First-principles data

Task: estimate the MACE-MPA-0 (machine-learned potential) result for ScAg3As2O8 (C2/m).
Answer: volume per atom 14.2 Å³ per atom

Q: What does HSE06 give for tetragonal indium(III) antimonide (#136)?
A: The volume per atom is 37.0 Å³ per atom.
Measurements on InSb (F-43m) find a volume of 33.98 Å³/atom (diffraction).

Task: estimate the PBEsol result for rhombohedral Ru$_3$Al$_4$ (#166).
Answer: volume per atom 14.6 Å³ per atom

Q: What does SOGGA give for Mn2CoZn (F-43m) (remark: not the ground state)?
A: The volume per atom is 11.8 Å³ per atom.

Task: estimate the MACE-MPA-0 (machine-learned potential) result for rhombohedral V$_4$Mn$_3$ (#166).
Answer: volume per atom 12.2 Å³ per atom

Q: What does r2SCAN+rVV10 give for cubic Fe$_7$Ru (#225)?
A: The volume per atom is 12.4 Å³ per atom.

Q: What does MACE-MPA-0 (machine-learned potential) give for rhombohedral PuAl$_3$ (#166) (+3.6% [11-20] uniaxial strain) (remark: not the ground state)?
A: The volume per atom is 19.8 Å³ per atom.

Task: estimate the PET-MAD-S 1.6 (machine-learned potential) result for hexagonal Ta$_4$AuC$_2$P (#187).
Answer: volume per atom 14.1 Å³ per atom

Q: What does mBEEF give for β-beryllia?
A: The volume per atom is 7.1 Å³ per atom.
When it is measured, the volume is 6.97 Å³/atom (diffraction).

Q: What does MACE-MPA-0 (machine-learned potential) give for cubic TiIrCoCu (#216)?
A: The volume per atom is 13.3 Å³ per atom.

Q: What does SCAN+rVV10 give for CdAsP (C2) (at 2 GPa)?
A: The volume per atom is 20.2 Å³ per atom.

Task: estimate the r2SCAN result for layered perovskite LaLiTiO$_4$ (at a pressure of 9 GPa).
Answer: volume per atom 11.9 Å³ per atom
Measurements on LaLiTiO4 (P4/nmm) at ambient pressure find a volume of 12.28 Å³/atom (diffraction).

Task: estimate the vdW-DF2 result for NbRu2Zn (Fm-3m).
Answer: volume per atom 15.9 Å³ per atom

Q: What does rVV10 give for trigonal Mo$_2$Re$_2$S$_3$Te$_5$ (#156) (at a pressure of 2 GPa)?
A: The volume per atom is 22.3 Å³ per atom.

Q: What does r2SCAN-L give for tetragonal CaPt$_2$ZnSi (#129)?
A: The volume per atom is 18.1 Å³ per atom.

Q: What does PET-OMat-S (machine-learned potential) give for tetragonal Ni$_8$CuRhAl$_{10}$ (#139) (+1.5% (001) biaxial strain)?
A: The volume per atom is 12.4 Å³ per atom.

Task: estimate the WC result for antiperovskite Sc3InN (Pm-3m) (at 6 GPa).
Answer: volume per atom 16.4 Å³ per atom
Experimentally, Sc3InN (Pm-3m) at ambient pressure has a volume of 17.60 Å³/atom (diffraction).

Task: estimate the PBEsol result for corundum-type titanium sesquioxide (#167) (+1.5% [1-100] uniaxial strain).
Answer: volume per atom 10.2 Å³ per atom
In the lab, unstrained Ti2O3 (R-3c) shows a volume of 10.53 Å³/atom (diffraction).

Q: What does r2SCAN give for stannite Cu2CdGeSe4 (I-42m) (+1% biaxial strain in the (001) plane)?
A: The volume per atom is 23.3 Å³ per atom.

Q: What does r2SCAN give for tetragonal Sr$_3$NiN$_2$O (#123) (-0.75% (001) biaxial strain)?
A: The volume per atom is 17.8 Å³ per atom.

Task: estimate the WC result for tetragonal Ti$_2$Ag (#139) (+0.75% [100] uniaxial strain).
Answer: volume per atom 16.7 Å³ per atom

Task: estimate the MACE-MPA-0 (machine-learned potential) result for Ti3HfC3 (Cmcm).
Answer: volume per atom 12.1 Å³ per atom

Q: What does LDA give for cubic Ni$_2$AuBi (#216)?
A: The volume per atom is 15.7 Å³ per atom.

Q: What does PBEsol give for orthorhombic aluminum tetraoxycarbide (#36) (+0.5% [100] uniaxial strain)?
A: The volume per atom is 12.5 Å³ per atom.
Experimentally, unstrained Al4CO4 (Cmc21) has a volume of 12.46 Å³/atom (diffraction).

Q: What does rev-vdW-DF2 give for Zr2TaTe6 (C2/m)?
A: The volume per atom is 28.6 Å³ per atom.

Task: estimate the EAM (force field) result for Pt3Co3Al2 (Pmmm) (remark: doubtful: it relaxed to a cell whose proportions differ from the given one's by over 8%).
Answer: volume per atom 13.5 Å³ per atom

Task: estimate the EAM (force field) result for tetragonal CuAl$_6$ (#139) (-1.5% (001) biaxial strain).
Answer: volume per atom 14.8 Å³ per atom

Task: estimate the r2SCAN result for Li2TiN2 (P-3m1).
Answer: volume per atom 8.7 Å³ per atom

Q: What does r2SCAN give for Ta6W (C2/m) (+3% biaxial strain in the (010) plane)?
A: The volume per atom is 18.2 Å³ per atom.

Task: estimate the PBEsol result for trigonal MoRuIrO$_6$ (#156) (-3.6% (0001) biaxial strain).
Answer: volume per atom 9.7 Å³ per atom

Q: What does PET-OMAD-S (machine-learned potential) give for monoclinic Ag$_2$ZnSiO$_4$ (#7)?
A: The volume per atom is 12.8 Å³ per atom.
As measured, Ag2ZnSiO4 (Pc) has a volume of 12.98 Å³/atom (diffraction).

Q: What does PBEsol give for Ge2MgSSe2 (P-3m1)?
A: The volume per atom is 20.5 Å³ per atom.